Computed values

Calculations on YGa3N4 (space group Pmm2) with DFT-PBEsol (remark: without LO-TO splitting) yield a highest phonon wavenumber at q = 0 (without LO–TO splitting) of 677 1/cm.
With DFT (r2SCAN), we obtain for K2FeGeTe4 (space group I-42m) (uniaxially strained by -1% along [001]) (remark: without LO-TO splitting) a highest phonon wavenumber at q = 0 (without LO–TO splitting) of 249 1/cm.
With DFT-PBEsol, we obtain for Ag4Si (space group I-42m) an elastic constant C33 of 166.8 GPa, an elastic constant C44 of 55.65 GPa, an unscreened plasma energy averaged over polarisation directions of 3.407 eV, an in-plane Drude plasma frequency of 3.279 eV, a c-axis Drude plasma frequency of 3.649 eV and an orientation-averaged ρλ product of 37.71 10⁻¹⁶ Ω m².
With MS2, we obtain for KO4Cl (space group I-42m) a mean atomic volume of 17 A^3/atom. Experiment gives KO4Cl (Pnma) a volume of 14.80 Å³/atom (120 K, diffraction).
Calculations on MoCo6Ga (space group P4/mmm) with DFT-PBEsol yield a θD^el of 560.6 K.
Calculations on Zr6InAl (space group Pm-3) with DFT-PBEsol yield a bulk elastic modulus of 105 GPa.
With r2SCAN+D3(BJ), we obtain for Sb2SSeTe (space group P21/m) (+1% biaxial strain in the (010) plane) a frequency of the lowest Γ-point optical mode (negative values denote imaginary frequencies) of 30.07 1/cm.
With HISS+SOC, we obtain for Sr2RhAl (space group R3m) a calculated band-gap energy of 0.0 eV.